Calculated properties

| formula | symmetry | case | theory | remark | result | experiment |
|---|---|---|---|---|---|---|
| orthorhombic Li2 Na1 S1 Se8 | Imm2 | - | HSE | - | formation energy -0.4 eV/atom | - |
| orthorhombic Ir1 Ni1 Rh1 Ta1 | Pmmm | - | HSEsol | - | calculated band gap 0.0 eV | - |
| tetragonal LaVO4 | - | ε_[001] = +3%, uniaxial | HSE | - | calculated band gap 4.4 eV | unstrained LaVO4 (monoclinic monazite, P21/c): band gap = 3.4 eV (powder, 300 K, diffuse reflectance) |
| trigonal O6 Se1 Sn1 Sr1 | P312 | - | LDA | - | calculated smallest direct gap 2.463 eV | - |
| Ca2CdSe3 | Immm | - | r2SCAN+D3(BJ)-ATM | - | mean electron effective mass 0.31 m_e | - |
| cubic Al1 Ba2 Nb1 O6 | Fm-3m | ε_[111] = +2.4%, uniaxial | HSE06+BSE | - | binding energy of the lowest direct exciton 0.756 eV; refractive index at 589 nm with excitons 2.261 | - |
| InGa3P4 | Pm | at 6 GPa | HSE | - | lattice constant a 6.344 Å; lattice constant b 3.837 Å; lattice constant c 6.676 Å; density 4.576 g/cm³; mean distance to the nearest neighbour 2.335 Å; shortest distance from In to its first shell of neighbours 2.449 Å | - |
| trigonal Al2 As3 Ga1 | P3m1 | (11-20)-plane biaxial strain: +2.4% | PET-OMat-S (machine-learned potential) | - | volume 24 Å³/atom | - |
| C-type Lu2Si2O7 | - | at 8 GPa | GGA-PBEsol | without LO-TO splitting | highest zone-center phonon frequency 1111 cm-1 | - |
| AlBN2 | Cm | +0.5% biaxial strain in the (010) plane | rev-vdW-DF2 | - | calculated band gap 2.2 eV | - |
| Ca3Zn3BiP2H3 | R3 | - | r²SCAN | - | static dielectric constant 19 | - |
| trigonal S2 Se6 Te2 Zr5 | P3m1 | - | rVV10 | - | density of states within about 0.4 eV of the Fermi level 0.274 states/eV per atom; shear modulus (Hill average) 20.70 GPa; Young's modulus (Hill average) 51.66 GPa; elastic constant C11 96.39 GPa; elastic constant C12 22.36 GPa; elastic constant C13 12.88 GPa | - |
| hexagonal Al2 Pd1 Pt1 Zr2 | P-6m2 | - | HSE | doubtful: it includes the strain energy of another functional's geometry | formation energy -1.0 eV/atom | - |
| monoclinic In2 S4 Te1 | C2/m | - | r2SCAN+D3(BJ) | without LO-TO splitting | highest zone-center phonon frequency 353 cm-1 | - |
| NaAlTe2 | P-4m2 | - | mTASK | - | mean electron effective mass 0.29 m_e | - |
| tetragonal Al1 In2 | I4/mcm | - | rev-vdW-DF2 | - | density of states within about 0.2 eV of the Fermi level 0.419 states/eV per atom | - |
| rhombohedral Mg1 Te4 Y2 | R-3m | at the lattice parameters of MgBi2Te4 | r2SCAN+D3(BJ) | - | calculated smallest direct gap 2.298 eV | - |
| tetragonal Ca1 Fe2 Si2 | I4/mmm | ε_[100] = -1%, uniaxial | PBEsol+SOC | - | density of states within about 0.2 eV of the Fermi level 0.862 states/eV per atom; largest spin moment on one atom 1.486 μB; largest orbital moment on one atom, in size 0.044 μB | - |
| trigonal Au2 Mg1 Si2 Sr1 | P-3m1 | - | HSE | - | bulk modulus 78 GPa | - |
| tetragonal Co2 In2 Sr1 | I4/mmm | - | BEEF-vdW | - | volume 21 Å³/atom | - |
| tetragonal Ge2 Nb1 V2 Zr1 | P4mm | - | HSE | - | bulk modulus 182 GPa | - |
| NiAs-type IrSn | P63/mmc | +1.5% biaxial strain in the (11-20) plane | MACE-MPA-0 (machine-learned potential) | - | lowest optical phonon at the zone centre (negative if imaginary) 91.49 cm⁻¹ | - |
| orthorhombic Mo1 N2 Zr1 | Pmmn | - | GGA-PBEsol | without LO-TO splitting | highest zone-center phonon frequency 580 cm-1 | - |
| monoclinic Au2 Cr1 In1 O4 | C2/m | - | GW (G0W0@r2SCAN) | not the ground state; doubtful | calculated band gap 1.1 eV | - |
| monoclinic Ba1 O6 Sr1 Te1 Zn1 | Cm | - | GGA-PBEsol | - | volume 13 Å³/atom | - |
| TiIrPdCu | F-43m | - | rMS-RPBEl | - | volume 14 Å³/atom | - |
| tetragonal Ge2 Si1 Sn1 | P-4m2 | (001)-plane biaxial strain: -2.25% | HSE | - | calculated smallest direct gap 0.865 eV | - |
| monoclinic Nb2 Ni1 O6 | C2/m | - | GGA-PBEsol | - | net magnetic moment 0.2 μB/atom | - |
| cubic Al1 N1 | Fm-3m | (110) in-plane biaxial strain of -3%, no out-of-plane cell relaxation | GGA-PBEsol | - | energy relative to the unstrained cell 35.64 meV/atom; mean in-plane stress, positive in tension -24.32 GPa | - |
| tetragonal Ca1 Ge2 Ni2 | I4/mmm | - | HSE | - | calculated band gap 0.0 eV | - |
| cubic Ba1 K1 O6 Ta2 | Fm-3m | - | GAM | - | density of states within about 0.2 eV of the Fermi level 0.185 states/eV per atom | - |
| tetragonal Li1 Ni1 Rh1 Ta1 | I-4m2 | at the lattice parameters of TaRhNiCu | r²SCAN | without LO-TO splitting | highest zone-center phonon frequency 523 cm-1 | - |